Simulation summary

GeSi9 (R3m)
functional: SevenNet-0 (machine-learned potential)
C44: 42.55 GPa
Poisson's ratio (Voigt–Reuss–Hill average): 0.284
estimated Vickers hardness (empirical correlation): 6.906 GPa
polycrystalline longitudinal elastic wave velocity vl: 7.623 km s⁻¹
shear sound speed (polycrystalline): 4.184 km s⁻¹
ΘD (elastic): 505.9 K

Pb2SbF (P4/mmm)
functional: SevenNet-0 (machine-learned potential)
C44: 11.72 GPa
Poisson's ratio (Voigt–Reuss–Hill average): 0.378
polycrystalline longitudinal elastic wave velocity vl: 2.777 km s⁻¹
shear sound speed (polycrystalline): 1.232 km s⁻¹
ΘD (elastic): 135.7 K

β-Si3N4 (P63/m), started as P63/m
functional: SevenNet-l3i5 (machine-learned potential)
C44: 97.89 GPa
observed: C44 = 108 GPa (single crystal, Brillouin scattering)

MgSnTe2 (P4/mmm)
functional: MACE-MPA-0 (machine-learned potential)
C44: 16.12 GPa
Poisson's ratio (Voigt–Reuss–Hill average): 0.267
polycrystalline longitudinal elastic wave velocity vl: 3.429 km s⁻¹
shear sound speed (polycrystalline): 1.935 km s⁻¹
ΘD (elastic): 206.3 K